Simulation summary

tetragonal CuAu2Zn in I-4m2 by WC (remark: doubtful: it includes the strain energy of another functional's geometry) → formation energy -0.14 eV/atom
tetragonal Y3Rh2In in P4/mmm by hybrid DFT (HSE06) (remark: doubtful: it includes the strain energy of another functional's geometry) → formation energy -0.89 eV/atom
cubic Cu5Ag in F-43m by WC → volume 12.8 Å³/atom
GaAlN2 in Cm, +2.25% uniaxial strain along [100], other dimensions held by DD-r2SCANH → theoretical smallest direct gap 4.794 eV
orthorhombic Sr2K2AsPO8 in Amm2 by DFT (r2SCAN) → lowest optical phonon at the zone centre (negative if imaginary) 60.25 cm⁻¹, mean electronic relative permittivity 2.653, long-wavelength refractive index (mean over directions) 1.629
Mg2SnGeO6 in R3 by DD-PBE0 → theoretical smallest direct gap 6.264 eV
tetragonal Ca2RuZnO6 in I4/m, constrained to the Sr2RuZnO6 lattice by DFT (r2SCAN) → lowest optical phonon at the zone centre (negative if imaginary) -138.8 cm⁻¹
monoclinic Cu2ZnSnSe3Te in Cm, biaxially strained by +2.4% in the (001) plane by hybrid DFT (HSE06) → volume 25.2 Å³/atom
orthorhombic KSnH in Ama2, biaxially strained by -3% in the (001) plane by DFT (r2SCAN) (remark: without LO-TO splitting) → highest zone-center phonon frequency 1552 cm-1
tetragonal AlGaS5 in I-4 by DFT (PBEsol) (remark: doubtful) → mean electron effective mass 0.61 m_e
tetragonal PtRhB2 in I-4m2, at p = 4.5 GPa by DFT (r2SCAN) (remark: without LO-TO splitting) → highest zone-center phonon frequency 841 cm-1
rhombohedral Li3TaSSe3 in R3m by PET-MAD-S 1.6+D3(BJ) (machine-learned potential) → shear modulus (Hill average) 5.79 GPa, Young's modulus (Hill average) 14.86 GPa, elastic constant C11 18.37 GPa, elastic constant C12 5.11 GPa, elastic constant C13 9.81 GPa, elastic constant C33 16.76 GPa
tetragonal LaNiBN in P4/nmm by hybrid DFT (HSE06) → density of states within about 0.2 eV of the Fermi level 0.293 states/eV per atom
rhombohedral CsKCl2 in R-3m, constrained to the CsAgCl2 lattice by DFT (r2SCAN) → theoretical smallest direct gap 3.586 eV
rhombohedral Cd5MgSSe5 in R3 by hybrid DFT (HSE06) (remark: without LO-TO splitting) → highest zone-center phonon frequency 279 cm-1
zinc-blende aluminum phosphide, under uniaxial strain of +1% in the [110] direction by hybrid DFT (HSE06) → theoretical band gap 2.27 eV; vs measured: unstrained AlP (F-43m): band gap = 2.45 eV (300 K, indirect absorption edge)
Y4Ru3Pd in P4/mmm by DFT (PBEsol) → bulk modulus 120 GPa
trigonal CdHg5S4Te2 in P3m1, under uniaxial strain of +3% in the [11-20] direction by Stillinger-Weber (force field) → lowest optical phonon at the zone centre (negative if imaginary) 23.21 cm⁻¹
HfSnS4 in P3m1 by HSE06+D3 → volume 23.2 Å³/atom
rhombohedral magnesium cyanamide in R-3m by evGW0@r2SCAN → theoretical smallest direct gap 7.022 eV
orthorhombic YAgSSe in Cmm2, under uniaxial strain of +2.25% in the [010] direction by DFT (r2SCAN) → longest distance from Ag to its first shell of neighbours 2.686 Å, mean transverse strain -0.653 %
triclinic GaPSSe3 in P1 by DFT (PBEsol) → static dielectric constant 10.6
Ti3InGa2 in P4/mmm by hybrid DFT (HSE06) → density of states within about 0.2 eV of the Fermi level 0.442 states/eV per atom
cubic GeC2N4 in Pn-3m by vdW-DF3-opt2 (remark: without LO-TO splitting) → highest zone-center phonon frequency 2431 cm-1